Compound & Symmetry & System & Method & Remark & Result & measured \\
\hline
In7GaP8 & Fmm2 & - & r²SCAN & - & lattice constant a 8.272 Å; lattice constant b 16.55 Å; lattice constant c 11.69 Å & - \\
Ti$_{4}$C & R-3m & - & r²SCAN & - & lattice constant a 3.004 Å; lattice constant c 28.86 Å; density 4.495 g/cm³; mean distance to the nearest neighbour 2.396 Å; shortest distance between two atoms 2.101 Å & - \\
Y$_{4}$N$_{2}$STe$_{2}$ & C2/m & - & r²SCAN & - & lattice constant a 13.88 Å; lattice constant b 4.022 Å; lattice constant c 10.43 Å & - \\
Ir$_{2}$Co$_{2}$NiAl$_{5}$ & P2/m & - & r²SCAN & - & lattice constant a 6.440 Å; lattice constant b 2.896 Å; lattice constant c 6.597 Å; density 9.397 g/cm³; mean distance to the nearest neighbour 2.491 Å; β of the conventional cell 91.67 ° & - \\
Sr$_{11}$Ca & P4/mmm & - & r²SCAN & - & lattice constant a 6.069 Å; lattice constant c 18.09 Å & - \\
MnFe$_{3}$Si$_{4}$ & R3 & Ge on the Si site ($\mathrm{Ge_{Si}}$) (next to 6 Fe, 1 Mn and 6 Si), site fraction 1/16 & GGA-PBEsol & - & lattice constant a 6.257 Å; lattice constant c 7.689 Å; mean distance from the doped site to its 13 nearest neighbours 2.571 Å; change in volume per atom 0.781 % & - \\
In3AlAs2Sb2 & R3m & Ga substituting for In (next to 1 As and 3 Sb), 1 in 12 & r²SCAN & - & lattice constant a 4.384 Å; lattice constant c 43.14 Å; mean distance from the doped site to its 4 nearest neighbours 2.594 Å; change in volume per atom -1.341 % & - \\
Ba$_{3}$CaMg$_{2}$ & P4/mmm & - & r²SCAN & - & lattice constant a 4.359 Å; lattice constant c 14.62 Å & - \\
Fe13Ge3 & Pm-3m & Al substituting for Fe (site 2 of 4), 1 in 26 & r²SCAN & - & lattice constant a 5.763 Å; mean distance from the doped site to its 8 nearest neighbours 2.515 Å; change in volume per atom -0.144 % & - \\
Cu$_{4}$In & C2/c & - & r²SCAN & - & lattice constant a 6.662 Å; lattice constant b 12.50 Å; lattice constant c 4.077 Å & - \\
KNa$_{2}$BiBr$_{6}$ & R3 & - & HSE & - & lattice constant a 7.625 Å; lattice constant c 20.68 Å & - \\
Y$_{3}$Ru$_{2}$Ni & P4/mmm & - & r²SCAN & - & lattice constant a 3.408 Å; lattice constant c 10.03 Å; density 7.524 g/cm³; mean distance to the nearest neighbour 2.914 Å; shortest distance between two atoms 2.895 Å & - \\
CuCr$_{2}$O$_{4}$ & Fd-3m & Ni on the Cr site ($\mathrm{Ni_{Cr}}$), 25% Ni substitution & r²SCAN & doubtful & lattice constant a 8.254 Å; mean distance from the doped site to its 6 nearest neighbours 1.998 Å; change in volume per atom -1.527 % & - \\
CaN$_2$Sn & I$\bar{4}$2d, tetragonal & O$_{N}$, 1 in every 16 substituted & r²SCAN & - & lattice constant a 5.627 Å; lattice constant c 8.096 Å; mean distance from the doped site to its 2 nearest neighbours 2.131 Å; change in volume per atom 1.528 % & - \\
1T-Ta$_{2}$CS$_{2}$ & - & - & r2SCAN+D3(BJ) & - & lattice constant a 3.269 Å; lattice constant c 8.566 Å; density 9.174 g/cm³; mean distance to the nearest neighbour 2.327 Å; mean spacing of the layers 8.566 Å & a = 3.265, c = 8.537 Å (experimental cell quoted from ICSD 23790) \\
BaSn$_{3}$O$_{4}$ & P-62c & - & r²SCAN & - & lattice constant a 7.704 Å; lattice constant c 6.072 Å & - \\
ZrSnSe$_{4}$ & P2$_{1}$/m & - & r2SCAN+D3(BJ) & - & lattice constant a 9.032 Å; lattice constant b 3.802 Å; lattice constant c 9.152 Å & - \\
CoPd$_{5}$ & Cmmm & - & GGA-PBEsol & - & lattice constant a 3.811 Å; lattice constant b 11.49 Å; lattice constant c 3.842 Å; density 11.67 g/cm³; mean distance to the nearest neighbour 2.670 Å; shortest distance between two atoms 2.665 Å & - \\
Mo$_{2}$SeTe$_{3}$ & P2/m & I on the Se site ($\mathrm{I_{Se}}$), site fraction 1/4 & r2SCAN+rVV10 & - & lattice constant a 6.064 Å; lattice constant b 3.497 Å; lattice constant c 14.03 Å; mean distance from the doped site to its 3 nearest neighbours 2.761 Å; change in volume per atom 1.546 % & - \\
ScGaAl$_{2}$N$_{4}$ & Cmmm & - & r²SCAN & - & lattice constant a 5.957 Å; lattice constant b 8.424 Å; lattice constant c 3.002 Å & - \\
NbPd2Al3 & P4/mmm & Hf substituting for Nb, 1 in 4 & r²SCAN & - & lattice constant a 2.970 Å; lattice constant c 10.31 Å; mean distance from the doped site to its 12 nearest neighbours 2.934 Å; change in volume per atom 0.975 % & - \\
AgSbS$_{2}$ & P2/c & - & HSE & - & lattice constant a 5.644 Å; lattice constant b 5.788 Å; lattice constant c 12.19 Å; density 5.437 g/cm³; mean distance to the nearest neighbour 2.499 Å; β of the conventional cell 115.7 ° & AgSbS2 (miargyrite, C2/c): density 5.25 g/cm³ \\
Sr2LaTaO6 & P21/c & Ba substituting for La, 1 in 4 & r²SCAN & - & lattice constant a 5.881 Å; lattice constant b 6.134 Å; lattice constant c 10.32 Å; mean distance from the doped site to its 6 nearest neighbours 2.576 Å; change in volume per atom 1.454 % & - \\
V2Te3 & - & Bi substituting for Te (site 1 of 3) in a sheet, 16.7% Bi & r²SCAN & - & lattice constant a 3.351 Å; lattice constant b 19.36 Å; height between the outermost atoms 4.683 Å; mean distance from the doped site to its 3 nearest neighbours 2.862 Å; change in area per atom -1.842 % & - \\
ZrSn$_{4}$S$_{6}$Se$_{4}$ & P3m1 & - & r2SCAN+D3(BJ) & - & lattice constant a 3.723 Å; lattice constant c 30.20 Å & - \\
Cd3HgSe4 & Cm & - & HSE & - & lattice constant a 7.537 Å; lattice constant b 4.354 Å; lattice constant c 14.42 Å; density 6.087 g/cm³; mean distance to the nearest neighbour 2.663 Å; mean distance from Cd to its 4 nearest neighbours 2.662 Å & - \\
SrZnO$_{2}$ & P3$_{1}$21 & N on the O site ($\mathrm{N_{O}}$), site fraction 1/18 & r²SCAN & - & lattice constant a 5.680 Å; lattice constant c 6.510 Å; mean distance from the doped site to its 2 nearest neighbours 1.947 Å; change in volume per atom 0.363 % & - \\
dolomite-type SrMgC$_{2}$O$_{6}$ & - & Ge on the C site ($\mathrm{Ge_{C}}$), site fraction 1/8 & r²SCAN & - & lattice constant a 4.968 Å; lattice constant c 16.49 Å; mean distance from the doped site to its 3 nearest neighbours 1.679 Å; change in volume per atom 2.474 % & - \\
Cd$_{5}$ZnS$_{2}$Te$_{4}$ & P3m1 & - & r²SCAN & - & lattice constant a 4.420 Å; lattice constant c 21.73 Å & - \\
AgInZrTe$_{3}$ & P-1 & P on the Te site ($\mathrm{P_{Te}}$) (3-fold site), site fraction 1/18 & GGA-PBEsol & - & lattice constant a 4.055 Å; lattice constant b 8.610 Å; lattice constant c 9.911 Å; mean distance from the doped site to its 3 nearest neighbours 2.536 Å; change in volume per atom -1.755 % & - \\
Ti2Mn2Ir2GaSi & P-4m2 & - & GGA-PBEsol & - & lattice constant a 4.174 Å; lattice constant c 5.918 Å & - \\
Na$_{2}$CdSTe & P3m1 & Al on the Cd site ($\mathrm{Al_{Cd}}$), site fraction 1/9 & r²SCAN & - & lattice constant a 4.609 Å; lattice constant c 7.196 Å; mean distance from the doped site to its nearest neighbour 2.239 Å; change in volume per atom 0.397 % & - \\